At the PBE+D3(BJ) level, rhombohedral BiSb3Se6 in R3m ([1-100], [0001] shear strain component = +1.5%) shows a mean distance to the nearest neighbour of 2.844 Å, a shortest distance from Se to its first shell of neighbours of 2.798 Å and a longest distance from Se to its first shell of neighbours of 3.060 Å.

According to DFT (PBEsol), rhombohedral TiZrPb2O6 in R3m has a lowest optical phonon at the zone centre (negative if imaginary) of -67.20 cm⁻¹, a mean electronic relative permittivity of 6.918, a long-wavelength refractive index (mean over directions) of 2.630 and a birefringence (extraordinary less ordinary index) of -0.095. When PbZr0.5Ti0.5O3 (alloy, P4mm) is measured, the refractive index is 2.54 (film, ellipsometry at 633 nm). When PbZr0.5Ti0.5O3 (perovskite, P4mm) is measured, the electronic permittivity is 5.64 (film, spectroscopic ellipsometry).

According to MACE-MPA-0+D3(BJ) (machine-learned potential), trigonal Zr2S3Se in P3m1 has a formation energy of -1.56 eV per atom.

According to DFT (PBE), orthorhombic MnNbB2 in Amm2 (ferromagnetic) has a lattice constant a of 3.049 Å, a lattice constant b of 3.187 Å, a lattice constant c of 8.261 Å, a density of 7.011 g/cm³ and a mean distance to the nearest neighbour of 2.048 Å.